* LaCo<sub>2</sub>B<sub>2</sub> in Fddd: r2SCAN intrinsic resistivity at 300 K 35.5 uOhm cm [experiment: LaCo2B2 (I4/mmm): resistivity 70 μΩ cm (polycrystal, 300 K, DC four-probe)]
* CaZn<sub>2</sub>Al<sub>2</sub> in P4/nmm: PBEsol intrinsic resistivity at 300 K 11.2 uOhm cm
* Zn<sub>3</sub>AlO<sub>4</sub> in I-42m: r2SCAN intrinsic resistivity at 300 K 32.7 uOhm cm
* AlB2-type ZrB<sub>2</sub>: r2SCAN intrinsic resistivity at 300 K 5.2 uOhm cm [experiment: resistivity 9.2 μΩ cm (298 K)]
* Sc<sub>4</sub>HfAg in P4/mmm: r2SCAN intrinsic resistivity at 300 K 102.4 uOhm cm
* Zr<sub>3</sub>MoSi<sub>2</sub> in Fmm2: PBEsol intrinsic resistivity at 300 K 40.4 uOhm cm
* ZrPd<sub>2</sub>Au in I4/mmm: PBEsol intrinsic resistivity at 300 K 9.5 uOhm cm
* TiMo2AlC2 in P63/mmc: r2SCAN intrinsic resistivity at 300 K 54.7 uOhm cm
* ScRhCuAu in Pmmm: PBEsol intrinsic resistivity at 300 K 8.0 uOhm cm
* Ba<sub>3</sub>Ca in Fm-3m, using the Ba<sub>3</sub>Sr cell parameters: r2SCAN (remark: doubtful) intrinsic resistivity at 300 K 114.4 uOhm cm
* BaCaPd<sub>2</sub>Al<sub>4</sub> in Amm2: PBEsol intrinsic resistivity at 300 K 25.0 uOhm cm
* hexagonal VB<sub>2</sub>: PBEsol intrinsic resistivity at 300 K 7.4 uOhm cm [experiment: resistivity 23 μΩ cm (AlB2 type)]
* Mo2RhNi in P4/mmm: r2SCAN intrinsic resistivity at 300 K 16.4 uOhm cm
* Ti<sub>4</sub>InSnC<sub>2</sub> in P-6m2: r2SCAN intrinsic resistivity at 300 K 17.3 uOhm cm
* ZrRh2Zn in Fm-3m, on the lattice of TiRh2Zn: r2SCAN intrinsic resistivity at 300 K 10.5 uOhm cm
* V<sub>4</sub>SiC<sub>2</sub>S in P-6m2, using the Ti<sub>4</sub>SiC<sub>2</sub>S cell parameters: r2SCAN intrinsic resistivity at 300 K 74.9 uOhm cm
* Ag<sub>7</sub>In in Fm-3m: r2SCAN intrinsic resistivity at 300 K 4.3 uOhm cm
* Ti<sub>2</sub>TaC<sub>2</sub> in C2/c: r2SCAN intrinsic resistivity at 300 K 23.4 uOhm cm
* MgPd<sub>5</sub>Te in P4/mmm: r2SCAN intrinsic resistivity at 300 K 21.8 uOhm cm
* BaMg<sub>2</sub>Pt in R3m: r2SCAN intrinsic resistivity at 300 K 34.7 uOhm cm
* Ti<sub>2</sub>N in P-31m: PBEsol intrinsic resistivity at 300 K 89.5 uOhm cm
* TiTaWCu in F-43m: PBEsol intrinsic resistivity at 300 K 24.6 uOhm cm
* NbAgIn<sub>2</sub> in P4/mmm: PBEsol intrinsic resistivity at 300 K 10.5 uOhm cm
* Y<sub>2</sub>Pt<sub>2</sub>Au in Immm: PBEsol intrinsic resistivity at 300 K 25.3 uOhm cm
* W<sub>4</sub>Ti<sub>2</sub>C<sub>3</sub>Si<sub>3</sub> in P3m1: r2SCAN intrinsic resistivity at 300 K 103.7 uOhm cm
* TiV<sub>2</sub>Mo in Fm-3m: r2SCAN (remark: doubtful) intrinsic resistivity at 300 K 42.2 uOhm cm
* Y<sub>3</sub>PdZn<sub>2</sub> in P4/mmm: r2SCAN intrinsic resistivity at 300 K 35.7 uOhm cm
* CaLaSi2 in Cmcm: r2SCAN intrinsic resistivity at 300 K 49.3 uOhm cm
* Ba3Zn2 in P-3m1: PBEsol (remark: doubtful) intrinsic resistivity at 300 K 139.4 uOhm cm
* Ti<sub>4</sub>VIr<sub>3</sub> in I4/mmm: PBEsol intrinsic resistivity at 300 K 32.7 uOhm cm
* CaMgGa<sub>3</sub> in I-4m2: r2SCAN intrinsic resistivity at 300 K 14.3 uOhm cm
* Ti<sub>2</sub>GaN in R3m, using the Ti<sub>2</sub>AlN cell parameters: PBEsol intrinsic resistivity at 300 K 22.7 uOhm cm